Q: What does r2SCAN give for Pt3Cu5 (Cmmm)?
A: The reflectance (λ = 450 nm) is 56 %, the reflectance (λ = 550 nm) is 63 %, the reflectance (λ = 633 nm) is 63 % and the reflectance (λ = 650 nm) is 63 %.

Task: estimate the r²SCAN+rVV10 result for C7H6ClNO5 (P-1).
Answer: atomic volume 10 Å3/atom
Measurements on it find a volume of 10.83 Å³/atom (118 K, diffraction).